Computed values

| compound | space group | system | observed | theory | result |
|---|---|---|---|---|---|
| WZrSSe3 | P3m1 | on the lattice of WMoSSe3 | - | PBE+D3(BJ) | mean distance to the nearest neighbour 2.531 Å; mean distance from the Zr site to its 6 nearest neighbours 2.567 Å |
| InGa2AlO6 | Cm | +1.6% biaxial strain in the (001) plane, other dimensions held | - | MACE-MPA-0 (machine-learned potential) | energy relative to the unstrained cell 5.924 meV/atom; mean in-plane stress, positive in tension 4.924 GPa |
| GeSi2O6 | C222 | -1% biaxial strain in the (100) plane | - | PET-OMat-S (machine-learned potential) | energy relative to the unstrained cell 1.505 meV/atom; mean in-plane stress, positive in tension -1.616 GPa |
| fluorite-type nickel disilicide | - | +3.6% uniaxial strain along [001] | unstrained NiSi2 (Fm-3m): volume 13.17 Å³/atom (diffraction) | GFN1-xTB (tight binding) | volume 15.0 Å³/atom |